Simulation summary

Within rVV10, arsenic substituting for selenium (site 1 of 3) in Se₈Sn₃Zr [P2/m, No. 10] (1 of 16 replaced) is found to have a density of states within about 0.4 eV of the Fermi energy of 0.369 states/eV per atom.

C₂NiYb(010) [Amm2, No. 38] (d_slab = 4.5 Å) was studied in LDA (remark: 4f levels left out), where its ionization potential equals 4.52 eV.

Within BEEF-vdW, AgAuCu₄Sn₂ [Amm2, No. 38] is found to have a density of states within about 0.4 eV of the Fermi energy of 0.263 states/eV per atom.

Ag₂SrZn(112̄0) [R3m, No. 160] (d_slab = 9.1 Å) was studied in LDA, where its work function Φ equals 3.43 eV.

Within PBEsol, phosphorus substituting for tellurium (next to 2 Ac, 3 Na and 1 Sb) in AcNa₂SbTe₄ [P2/m, No. 10] (1 of 16 replaced) is found to have an energy of substitution of 1.75 eV.

Within LDA, AlIn₂PtSn₂Sr₃ [Amm2, No. 38] (remark: doubtful: it includes the strain energy of another functional's geometry) is found to have an E_form of -0.64 eV per atom.

Within HSE06, a neutral missing arsenic atom in Ag₂AsSe₄Sn [P1, No. 1] (32-atom supercell, referenced to the pure elements) (remark: doubtful: it includes the strain energy of another functional's geometry) is found to have a defect formation energy of -0.18 eV.

Within rMS-RPBEl, a two-dimensional crystal of Br₆GeMn₂ [C2/m, No. 12] (1 layer thick) (remark: doubtful: it includes the strain energy of another functional's geometry) is found to have an E_form of -0.80 eV per atom.

Within r2SCAN, the (100) surface of Sr3AsSb [Pmmn] (4.7 Å film) is found to have a calculated band gap Eg of 0.40 eV.

BaGeIr(100) [P4/nmm, No. 129] (d_slab = 8.4 Å) was studied in HSE06, where its work function Φ equals 2.70 eV.

Within r2SCAN+rVV10, IrCo3Te8 [C2/m] is found to have a mean spacing of neighbouring layers of 5.507 Å.

Within r2SCAN, BRu₂Si₂Y₂ [C2/m, No. 12] is found to have a lattice parameter a of 10.79 Å, a unit cell dimension b of 4.141 Å and a length of lattice vector c of 6.929 Å.

Within HSE06, As substituting for S (site 2 of 6) in AgP2BiS6 [P-1] (1 in 24) (remark: doubtful: it includes the strain energy of another functional's geometry) is found to have an energy of substitution of 1.46 eV.

Within HSE12s, C₄HfW₂Zr(010) [C2/m, No. 12] (d_slab = 7.9 Å) (remark: doubtful: it includes the strain energy of another functional's geometry) is found to have a surface formation energy of 3.21 J m⁻².

A neutral Al-on-As antisite in Ga2Al2P3As [Cmm2] (32-atom cell) was studied in r2SCAN, where its average nearest-neighbor outward relaxation at the defect site equals 0.084 Å and its greatest distance moved by any host atom equals 0.123 Å.

Within HSE06, CaPTeY [R3m, No. 160] is found to have a calculated band gap Eg of 1.03 eV.

Indium substituting for tin in AgCu₄Sn [F4̄3m, No. 216] (1 of 4 replaced) was studied in WC, where its density of states within about 0.4 eV of the Fermi energy equals 0.370 states/eV per atom.

Within PBEsol, Al₂As₂In₄P₃Sb [R3, No. 146] (remark: doubtful: the gap is so narrow that the bands may be inverted) is found to have a me* of 0.06 m_e.

FeTa₃Zr₂ [R3̄m, No. 166] was studied in r2SCAN, where its mass density equals 11.62 g/cm³, its avg. NN distance rNN equals 2.744 Å, its lattice parameter a equals 5.627 Å, its length of lattice vector c equals 12.21 Å and its average distance from Ta to its 12 nearest neighbors equals 2.942 Å.

Within GW (G0W0@r2SCAN), Fe substituting for Ga (site 3 of 3) in Ga3Al4N7 [Cm] (1 in 6) is found to have a calculated widest DOS gap near the Fermi level EF of 3.276 eV and a calculated energy of the lowest unoccupied state relative to the highest occupied state of 3.276 eV.

Within HSE06, a neutral sodium antisite on the rubidium site in AsF₆NaRb₂ [Fm3̄m, No. 225] (40-atom supercell, referenced to the pure elements) (remark: doubtful: it includes the strain energy of another functional's geometry) is found to have a defect formation energy of 0.26 eV.

C₂TiZr [R3̄m, No. 166] was studied in HSE06, where its calculated band gap Eg equals 0.00 eV.

tetragonal scheelite bismuth orthovanadate was studied in PET-OMAD-S (machine-learned potential), where its atomic volume equals 12.6 Å³/atom. As measured, BiVO4 (Pbcn) has a volume of 13.44 Å³/atom (diffraction).

Aluminum substituting for indium in In₂PtY₆ [P6̄2m, No. 189] (1 of 6 replaced) was studied in AM05, where its density of states within about 0.4 eV of the Fermi energy equals 1.378 states/eV per atom.